First-principles data

| Compound | Space group | Case | experimental value | Functional | Remark | Result |
|---|---|---|---|---|---|---|
| hexagonal CdK2P2Zn | P-6m2, No. 187 | - | - | PET-MAD-S 1.6 (machine-learned potential) | without LO-TO splitting | highest Γ-point phonon frequency 322 cm⁻¹ |
| monoclinic Ga2InN4Sc | Pm, No. 6 | - | - | PBEsol | - | computed energy gap 1.32 eV |
| Ru2IrNiAl4 | R-3m | - | - | LDA | - | formation energy -0.81 eV/atom |
| orthorhombic GaN3ScY | Imm2, No. 44 | - | - | PBEsol | - | electron effective mass 0.34 mₑ |
| hcp hafnium metal | - | - | volume 22.35 Å³/atom (diffraction) | r2SCAN | - | cell volume per atom 22.2 Å^3/atom |
| trigonal Ge3Si | P3m1, No. 156 | - | - | HSE06 | - | computed minimum direct band gap 0.586 eV |
| Ti6BSnSi | P-6 | - | - | PET-OMat-S (machine-learned potential) | - | arithmetic mean of the Voigt and Reuss shear moduli 78.48 GPa; isotropic Young's modulus in the Voigt–Reuss–Hill (VRH) scheme 196.3 GPa; second-order elastic constant C11 233.3 GPa; second-order elastic constant C12 81.62 GPa; second-order elastic constant C13 89.72 GPa; second-order elastic constant C33 194.9 GPa |
| WS3 | P6/mmm | at 6 GPa | - | GFN1-xTB (tight binding) | - | N(E) within ~0.4 eV of EF 0.286 states/eV per atom |
| orthorhombic PtSiTi | Pnma, No. 62 | +2% isotropic strain within the (010) plane | - | PBEsol | - | energy relative to the unstrained structure 11.19 meV/atom; ⟨σ∥⟩ (tension positive) 5.920 GPa |
| tetragonal GeHfNi | P4/nmm, No. 129 | - | - | MACE-MPA-0 (machine-learned potential) | - | second-order elastic constant C44 72.03 GPa; Poisson's ratio (Hill) 0.299; longitudinal wave velocity of the polycrystalline aggregate 4.703 km s⁻¹; transverse acoustic velocity vT in polycrystalline form 2.517 km s⁻¹; Debye temperature derived from elastic moduli 333.6 K |
| trigonal Cd5S6Zn | P3m1, No. 156 | - | - | PBEsol | - | minimum optical phonon frequency ω_min at the Γ point (imaginary modes negative) 26.62 cm⁻¹ |
| trigonal HgSTeZn | P3m1, No. 156 | at 1.5 GPa | - | PBEsol | - | volume strain εV -2.826 % |
| β-tungsten diphosphide | - | -1% isotropic strain within the (100) plane | - | PBE | - | distance from phosphorus to the furthest atom in its first coordination sphere 2.155 Å; (100) out-of-plane strain 0.653 % |
| rhombohedral N3NbTa2 | R32, No. 155 | (10-10) in-plane biaxial strain of +1.6%, no out-of-plane cell relaxation | - | SevenNet-l3i5 (machine-learned potential) | - | minimum optical phonon frequency ω_min at the Γ point (imaginary modes negative) 142.4 cm⁻¹ |
| 1T-titanium(IV) selenide | - | +2% isotropic strain within the (0001) plane | - | PBE+D3(BJ) | without LO-TO splitting | highest Γ-point phonon frequency 298 cm⁻¹ |
| tetragonal CuFe6Pt | P4/mmm, No. 123 | - | - | r2SCAN | - | net magnetic moment μ 2.14 μB per atom |
| hexagonal ZrCl3 (zirconium(III) chloride) | P63/mcm, No. 193 | -2.4% isotropic strain within the (10-10) plane | - | PBE+D3(BJ) | - | energy relative to the unstrained structure 7.063 meV/atom; ⟨σ∥⟩ (tension positive) -1.700 GPa |
| rhombohedral indium(II) selenide | - | - | - | PBE+D3(BJ) | - | cell volume per atom 29.3 Å^3/atom |
| orthorhombic CFeSbTe | Pmn21, No. 31 | - | - | PBEsol | - | cell volume per atom 18.7 Å^3/atom |
| L12 InPt3 | Pm-3m, No. 221 | - | density 18.33 g/cm³ (yixunite, given as specific gravity), a = 3.992 Å (L1_2) | PBEsol | - | mass per unit volume 18.26 g/cc; ⟨dNN⟩ 2.823 Å; cell length a 3.993 Å; average Pt-site bond length (12 nearest neighbors) 2.823 Å |
| Zr2N2O | I4/mmm | at 3 GPa | - | HSE06@PBE | - | computed energy gap 2.96 eV |
| orthorhombic Si2N2O (disilicon dinitride oxide) | Cmc21, No. 36 | - | volume 11.70 Å³/atom (diffraction) | r2SCAN | - | cell volume per atom 11.9 Å^3/atom |
| cubic TiO2 (titanium(IV) oxide) | Fd-3m, No. 227 | (110) in-plane biaxial strain of -2.25%, no out-of-plane cell relaxation | - | GFN1-xTB (tight binding) | - | energy relative to the unstrained structure 10.53 meV/atom; ⟨σ∥⟩ (tension positive) -3.712 GPa |
| orthorhombic CoFe2Ni | Pmmm, No. 47 | - | - | WC | - | N(E) within ~0.2 eV of EF 0.945 states/eV per atom; mean magnitude of the group velocity on the Fermi surface 3.130 10⁵ m/s; spin polarization near the Fermi level -60.04 %; largest single-site spin moment (m_max) 2.688 Bohr magnetons |